DFT results

With band alignment (HSE06, as a correction to r2SCAN+rVV10), we obtain for Ca2VO3 (10-12) (space group P-3m1) a HSE06 min(CBO, VBO) vs. CdTe of -3.44 eV, a hybrid-functional (HSE06) hole barrier ΔEv from CdTe for the most stable surface of -3.44 eV and an electron injection barrier from CdTe at the most stable face (HSE06) of 4.89 eV.
Calculations on Ba24Sr11ZnO36 (100) (space group Pm) with r2SCAN yield a surface energy γ of 0.46 J m⁻².
Calculations on MgTiN2 (space group R-3m) with HSE06 yield a computed band gap of 1.29 eV.
Calculations on LaMg4Ni2 (space group P4_2/mnm) with r2SCAN yield a D_calc of 4.19 g/cm3, an E_compound − E_competing phases of 46 meV/atom, a cohesive energy per atom of 2.99 eV/atom and a DOS at the Fermi level of 0.50 per eV per atom.
Calculations on ordered Mg0.2Zn0.8O (space group P3m1) with HSE06+D3 yield a total magnetic moment per atom of 0.00 μB per atom.
Calculations on ordered Hg0.25Cd0.75S (211) (space group P-43m) with r2SCAN+rVV10 yield a surface energy γ of 0.61 J m⁻².
With PBEsol, we obtain for Hg8Cd7PdO16 (space group C2/m) (remark: the magnetic order is undecided) a maximum local magnetic moment of 0.23 μB, a saturation magnetization of 0.01 T, an absolute DOS spin polarization at EF of 54 % and an energy change from FM to the most stable non-FM ordering of 0.0 meV per magnetic atom.
Calculations on ZrW24Mo7 (space group Fm-3m) with r2SCAN yield a D_calc of 16.80 g/cm3, an E_compound − E_competing phases of 17 meV/atom, a cohesive energy per atom of 7.38 eV/atom and a DOS at the Fermi level of 0.31 per eV per atom.
Calculations on Sc3Ge4 (space group Cmcm) with r2SCAN+rVV10 yield a volume of 18.8 A^3/atom.
Calculations on Zn2CoTeO6 (space group C2/c) with r2SCAN+U yield a volume of 11.3 A^3/atom.
With r2SCAN+U, we obtain for MnZrO3 (space group R-3) a formation energy per atom of -3.05 eV/atom.
As measured, NaAlSiO4 (P213) has a volume of 14.30 Å³/atom (diffraction). With r2SCAN, we obtain for high carnegieite (NaAlSiO4) a volume of 14.1 A^3/atom.
With r2SCAN, we obtain for the point defect C_i in Mg2Pt6B (space group P4/mmm) a C binding energy (one added atom) of -0.85 eV, a ΔV on adding one C atom of 11.5 Å³ and a total magnetic moment of the cell with one extra C atom relative to the pristine cell of 0.00 μB.
With PBEsol, we obtain for CuCrO4 (112) (space group Cmcm) a work function φ of 6.99 eV.
Calculations on Pd12Cu6Sb (space group R-3) with RPBE yield an E_ads of CO (RPBE) of -1.57 eV.
Calculations on KLaSiS4 (space group P2_1) with r2SCAN yield a formation energy per atom of -1.70 eV/atom.
When Y2Mn2O7 (Fd-3m) is measured, the saturation moment per atom is 0.4818 μB (powder, 5 K, magnetization versus field). Calculations on pyrochlore Y2Mn2O7 with r2SCAN yield a maximum local magnetic moment of 2.58 μB, a saturation magnetization of 0.58 T and an energy change from FM to the most stable non-FM ordering of 1 meV per magnetic atom.
Calculations on Tb32CuPo31 (space group Pm-3m) with r2SCAN+rVV10 (remark: 4f moments left out) yield a total magnetic moment per atom of 0.00 μB per atom.
Calculations on TaNb4Sb4 (space group I4/m) with r2SCAN yield a volume of 21.4 A^3/atom.
Calculations on the (100) surface of Co6Al19 (space group C2/m) (no spin) with r2SCAN yield a work function φ of 4.06 eV.
With r2SCAN, we obtain for ZrNi2Rh (100) (space group Cmcm) a work function φ of 4.06 eV.
Calculations on Ga4GeSb2Se (space group I-42m) with r2SCAN+rVV10 yield a D_calc of 5.38 g/cm3, an E_compound − E_competing phases of 26 meV/atom and a cohesive energy per atom of 3.30 eV/atom.
Calculations on ZrTa11Si24 (10-1) (space group C2) with r2SCAN yield a surface energy γ of 2.34 J m⁻².
With r2SCAN, we obtain for the point defect B_i in L12 Cu3Al (space group Pm-3m) (remark: sensitive to the k-mesh) a B binding energy (one added atom) of -1.72 eV.
With r2SCAN, we obtain for MnAl2 (space group P4/mmm) a transport spin polarisation Pt (negative for minority spin) of 0.00 %, a min. plasma freq. over all directions of 3.61 eV, a largest principal plasma frequency of 4.03 eV, a resistivity–MFP product of 14.1 10⁻¹⁶ Ω m², a best-axis ρλ product of 13.6 10⁻¹⁶ Ω m² and a resistivity–mean free path product along the least favorable axis of 15.1 10⁻¹⁶ Ω m².
Calculations on La2Ru3Ga9 (space group Cmcm) with r2SCAN yield a bulk modulus of 119 GPa.
Calculations on TiV2O4 (space group C2/m) with HSE06 yield a computed Eg^dir of 1.26 eV.
Experiment gives CuInS0.5Se1.5 (alloy, I-42d) a band gap of 1.0 eV (film, spray pyrolysis). Calculations on Cu2In2Se3S (space group C2) with HSE06+D3 yield a computed band gap of 1.06 eV.
Calculations on GdZnSn2 (space group P4/nmm) with r2SCAN yield a bulk modulus of 65 GPa.
Calculations on CuHg2AlTe4 (space group I-4) with r2SCAN yield a modulus of rigidity (G) of 19 GPa and a modulus of elasticity of 51 GPa.
With r2SCAN+rVV10, we obtain for Y2CoC (space group Immm) a sliding barrier ΔE_slide of 20.31 meV/Å^2 and an interlayer sliding barrier (at the harder gap if there are two) of 20.31 meV/Å^2.
Experiment gives Hf2Ni (I4/mcm) a volume of 17.95 Å³/atom (diffraction). Calculations on Hf2Ni (space group I4/mcm) with LDA yield a volume of 16.7 A^3/atom.